When Sr₁₀N₄SeS₃ (P1) (-3% biaxial strain in the (010) plane) is calculated with r2SCAN+D3(BJ), the volume is 24 Å³/atom.

We ran rVV10 on TaPt₄Se₈Te₂ (P3m1) and found that its volume is 23 Å³/atom.

When Mn₆RuPd (Pm-3) is calculated with DFT-PBEsol (remark: not the ground state), the volume is 12 Å³/atom.

We ran Stillinger-Weber (force field) on Cd₇ZnSeTe₇ (R3m) (-2% biaxial strain in the (0001) plane) and found that its volume is 32 Å³/atom.

When HfPo (P6₃/mmc) is calculated with PBEsol+SOC, the volume is 25 Å³/atom. Experimentally, it has a volume of 23.95 Å³/atom (diffraction).

We ran DFT-r2SCAN on chalcopyrite ZnSnAs₂ and found that its volume is 25 Å³/atom. Measurements on it find a volume of 25.04 Å³/atom (diffraction).

We ran DFT (LDA) on FeTe (P63/mmc) (remark: doubtful) and found that its volume is 16 Å³/atom. Measurements on it find a volume of 17.67 Å³/atom (diffraction).

When W₅Co (Cmmm) (-2.25% uniaxial strain along [100]) is calculated with DFT-HSE06 (remark: doubtful), the volume is 15 Å³/atom.

We ran DFT-PBEsol on TiFe2Al (P4/mmm) and found that its volume is 12 Å³/atom.

We ran CHGNet 0.3.0 (machine-learned potential) on NpPd₂Si₂ (I4/mmm) (+1.2% biaxial strain in the (110) plane) (remark: not the ground state) and found that its volume is 17 Å³/atom.

We ran DFT-PBEsol on ordered SrS₀.₈Se₀.₂ (C2/m) and found that its volume is 27 Å³/atom.

When CrB₃ (R-3m) is calculated with rSCAN, the volume is 8 Å³/atom.

When Zr₃S₂Se₂Te₂ (P-3m1) (+2% biaxial strain in the (0001) plane) is calculated with r2SCAN+D3(BJ), the volume is 27 Å³/atom.

When NbGaF₃ (Pm-3m) is calculated with DFT-r2SCAN, the volume is 15 Å³/atom.

We ran DFT-r2SCAN on PdAuAl₂ (Fm-3m) and found that its volume is 15 Å³/atom.

When Mn₂Fe₃Pt₃ (R3m) (at 3 GPa) is calculated with DFT-PBEsol (remark: doubtful: the run may have ended in a false, metastable or unconverged electronic or spin state), the volume is 13 Å³/atom.